lead bismuth selenide PbBi₂Se₄, 2D slab, +3% uniaxial strain in its plane, at right angles to a shortest lattice vector, other dimensions held by PBEsol → hole mass (harmonic mean over directions) 0.694 m_e, energy relative to the unstrained cell 4.887 meV/atom, uniaxial stress, positive in tension 2.531 N/m
SiS2-type BeBr₂, -2.4% uniaxial strain along [001] by LDA → calculated band gap 4.9 eV
rhombohedral scandium aluminum oxide ScAlO₃ (R3, No. 146), -1.5% biaxial strain in the (0001) plane, other dimensions held by PBEsol → energy relative to the unstrained cell 8.033 meV/atom, mean in-plane stress, positive in tension -8.581 GPa
tetragonal CdTl₂GeTe₄ (I4̄2m, No. 121), +2% uniaxial strain along [001] by PBEsol (remark: without LO-TO splitting) → top optical phonon 213 cm⁻¹
tetragonal barium zirconium titanium oxide Ba₂ZrTiO₆ (P4/mmm, No. 123), +3% biaxial strain in the (110) plane by SevenNet-0+D3(BJ) (machine-learned potential) → volume 15 Å³ per atom
FePS3 (C2/m) by LDA → largest spin moment on one atom 3.495 μB [measured: ordered moment = 4.52 μB (monoclinic layered, single crystal, for Fe, 2 K, single-crystal neutron diffraction)]
hexagonal InPGe (P6₃/mmc, No. 194) by r²SCAN+SOC (remark: doubtful: it relaxed to a cell whose proportions differ from the given one's by over 8%) → calculated band gap 0.0 eV
orthorhombic intermetallic WMo (Cmmm, No. 65) by AM05 (remark: without LO-TO splitting) → top optical phonon 255 cm⁻¹